compound	symmetry	system	measured	theory	remark	theoretical band-gap energy [eV]
AuSr2P	Fm-3m	-	-	r²SCAN0	-	1.66
InSrNaF6	P312	-	-	DFT (PBEsol)	-	5.52
Cs2KRbPt2C4	Cm	-3% biaxial strain in the (010) plane, other dimensions held	-	vdW-DF3-opt1	-	1.03
Zn4FeMn	P4/mmm	-0.8% uniaxial strain along [100]	-	HSE06 hybrid DFT	-	0.00
Zn3Be2S4Se	I-4m2	-	-	PBE0	-	4.57
NbFeSb	F-43m	-3% biaxial strain in the (001) plane, other dimensions held	unstrained NbFeSb (F-43m): band gap 0.51 eV (at an unstated temperature, from high-temperature transport measurements)	GLLB-SC	-	1.15
SnLaMg	P63/mmc	-	-	HSE06 hybrid DFT	-	0.00
Al2Ru	Fddd	+1.5% uniaxial strain along [010], other dimensions held	unstrained Al2Ru (Fddd): band gap 0.3 eV (polycrystal, 95% dense, Arrhenius fit of resistivity above 500 K)	DFT (PBEsol)	doubtful: the gap is so narrow that the bands may be crossed or inverted	0.07
BaCu2Se2	P-3m1	-	BaCu2Se2 (Pnma): band gap 1.63 eV (diffuse reflectance)	MS2	-	0.69
GaMg3La4	R-3m	at 3 GPa	-	WC	-	0.00
Li2NaSe2S7	Imm2	-	-	DFT (PBEsol)	-	0.00
ordered Hf0.5Zr0.5Zn	P4/mmm	-	-	DFT (PBEsol)	-	0.00
BiCdCa	I4/mmm	-	-	r2SCAN meta-GGA	-	0.00
pyrite-type SnN2	-	-	-	r²SCAN-L	-	1.41
SnAg2SSe2	Cmc21	-	-	HLE17	-	0.53
ordered In0.75Al0.25As0.5P0.5	Fmm2	-	-	r²SCAN0	-	2.24
SO3	P21/c	+3% biaxial strain in the (010) plane, other dimensions held	-	rVV10	-	4.77
Bi2Al5AsSb2	R3m	-	-	r²SCAN0	-	1.41
GaAuNb4C2	P-6m2	-	-	HSE06 hybrid DFT	-	0.00
AuSn2Sb	C2/m	-	-	HISS	-	0.00
PdKCsCl4	Pmmm	+1.5% biaxial strain in the (001) plane	-	r2SCAN meta-GGA	-	1.91
HgBeS2	Cm	-0.75% biaxial strain in the (001) plane	-	DFT-LDA	-	1.00
YAP (AlYO3)	-	at 9 GPa	-	DD-r²SCANH	-	8.71
Zn2NiSc3	P4/mmm	-	-	HSE03	-	0.00
chalcopyrite BeSiN2	I-42d	+1.5% biaxial strain in the (100) plane, other dimensions held	-	HSE06 hybrid DFT	-	4.89
AgZnInSe3	Cm	-	-	r²SCANh	-	0.97
AgPdRhTi	Pmmm	-	-	HSE12	-	0.00
ordered Cd0.75Zn0.25Te	P3m1	-	-	LMBJ	-	1.77
Zn2MgSb2	P-3m1	-	-	DFT (PBEsol)	-	0.00
L10 RhMn	P4/mmm	-	-	HSE06 hybrid DFT	-	0.00
CrB-type ScSi	Cmcm	-	band gap 0 eV (metallic, no gap)	r²SCAN+SOC	-	0.00
Ta3N5	Cmcm	+2.25% biaxial strain in the (010) plane, other dimensions held	-	r2SCAN meta-GGA	-	1.46